First-principles data

Compound  Symmetry  Method  Remark  Volume [Å³/atom]  experimental value
orthorhombic Ti3Ni4Ge2Sn2  Immm  SevenNet-l3i5 (machine-learned potential)  -  15.4  -
monoclinic Fe2Co2Al7  C2/m  PET-OMat-S (machine-learned potential)  -  13.3  -
cubic Mg4SiGeSe8  F-43m  hybrid DFT (HSE06)  -  22.4  -
Cu2ZnSiS2Te2  Fmm2  hybrid DFT (HSE06)  -  22.3  -
Ir7Rh3  C2/m  MACE-MPA-0 (machine-learned potential)  -  14.3  -
monoclinic Fr4NaAg3S4  C2/m  DFT-PBEsol  -  34.0  -
rhombohedral Cs5AuP2  R-3m  DFT (r2SCAN)  -  38.3  -
orthorhombic EuF3  -  DFT (r2SCAN)  -  12.8  volume = 12.74 Å³/atom (diffraction)
hexagonal HfTe  P-6m2  DFT-PBEsol  -  22.7  -
orthorhombic Ta2VRu5  Pbam  DFT-PBEsol  -  14.4  -
rhombohedral W3Mo3Al2  R32  EAM (force field)  -  16.6  -
orthorhombic MnFeB3  Cmcm  DFT (r2SCAN)  -  7.8  -
monoclinic Mo4As5P  Cm  DFT-PBEsol  -  17.1  -
tetragonal SrNi4Ga2  I4/mcm  r²SCAN+rVV10  -  14.7  -
monoclinic MnAlB  P2/m  PET-OMat-S (machine-learned potential)  -  11.0  -
orthorhombic Ba2Mn2CoNiP4  C222  MACE-MPA-0 (machine-learned potential)  -  18.5  -
orthorhombic Y3AlSe2  Immm  PET-MAD-S 1.6 (machine-learned potential)  -  25.7  -
tetragonal TaCo4Al5  P4/mmm  DFT (r2SCAN)  -  12.3  -
Zr6N6TeS2  P-31m  r²SCAN+SOC  -  15.4  -
triclinic RbLiSnBrCl5  P1  hybrid DFT (HSE06)  -  31.4  -
orthorhombic PtRh5Al6  Cmmm  DFT-PBEsol  -  13.3  -
Au3Sn3BiSb2  P1  DFT (r2SCAN)  -  26.1  -
orthorhombic CuFeCoSnGe  Pmma  DFT (r2SCAN)  doubtful  14.3  -
tetragonal NbV4Pt5  P4/mmm  DFT-PBEsol  -  14.2  -
rutile-type RuO2  -  DFT (r2SCAN)  -  10.4  volume = 10.46 Å³/atom (diffraction)
La2ZnTiO6  P21/c  hybrid DFT (HSE06)  -  12.3  volume = 12.33 Å³/atom (diffraction)
monoclinic Ta7NbN6  C2/m  DFT-PBEsol  -  11.6  -
monoclinic In2Al2BAs4P  Cm  DFT-PBEsol  -  22.1  -
Hf3Co2PtGe3  Amm2  DFT (r2SCAN)  -  15.4  -
tetragonal TaCu5  P4/mmm  DFT-PBEsol  -  12.4  -
Co2RhPd12  C2/m  DFT-PBEsol  doubtful: it relaxed to a cell whose proportions differ from the given one's by over 8%  14.1  -
La10Co2InSn  I4/mmm  SevenNet-l3i5 (machine-learned potential)  -  30.2  -